PBEsol run on Ir1 Si2 [Fm-3m], (111) surface, 13.1 Å film finished: N(E) within ~0.2 eV of E_F = 0.459 states/eV per atom
HSE06@PBE run on sphalerite-type CdTe, (110) surface, 11.7 Å film finished: theoretical energy band gap = 1.9 eV [experiment: bulk CdTe (F-43m): band gap = 1.44 eV]